Calculated properties

Sr3ZnPtO6 (R-3c), Cu dopant on a Zn site, on 1 of 4 sublattice sites by DFT (PBEsol) => calculated maximum bandgap in the neighbourhood of the Fermi energy 1.726 eV, calculated energy gap between occupied and unoccupied states 0.645 eV
rutile-type nickel difluoride by DFT (LDA) => calculated maximum bandgap in the neighbourhood of the Fermi energy 0.807 eV, calculated energy gap between occupied and unoccupied states 0.807 eV; vs measured: band gap 9.0 eV
Ba3La4O9 (R3), Lu substituting for La (site 4 of 4), 1 in 8 by hybrid DFT (HSE06) => calculated maximum bandgap in the neighbourhood of the Fermi energy 4.423 eV, calculated energy gap between occupied and unoccupied states 4.423 eV
FeGa3 (P42/mnm) by hybrid DFT (HSE06) => calculated maximum bandgap in the neighbourhood of the Fermi energy 0.985 eV, calculated energy gap between occupied and unoccupied states 0.985 eV
tetragonal rutile stannic oxide, As dopant on an O site, 3.12% As doping by hybrid DFT (HSE06) => calculated maximum bandgap in the neighbourhood of the Fermi energy 1.074 eV, calculated energy gap between occupied and unoccupied states 1.074 eV, total spin moment m_s of the cell 1 Bohr magnetons, largest single-site spin moment (m_max) 0.482 Bohr magnetons; vs measured: undoped SnO2 (rutile, P42/mnm): band gap 3.8 eV (powder, UV-vis-NIR diffuse reflectance)
Sc2BiSbTe6 (P1), Y dopant on a Sc site (site 2 of 2), on 1 of 6 sublattice sites by rVV10 => calculated maximum bandgap in the neighbourhood of the Fermi energy 0.625 eV, calculated energy gap between occupied and unoccupied states 0.625 eV
Ba3W2O9 (R-3m), Sr substituting for Ba (site 1 of 2), 1 in 12 by DFT (r2SCAN) => calculated maximum bandgap in the neighbourhood of the Fermi energy 3.157 eV, calculated energy gap between occupied and unoccupied states 3.157 eV
CdIn2O4 (cadmium indium oxide) (I4_1/amd), Te dopant on a Cd site, on 1 of 4 sublattice sites by DFT (r2SCAN) => calculated maximum bandgap in the neighbourhood of the Fermi energy 1.082 eV, calculated energy gap between occupied and unoccupied states 0.000 eV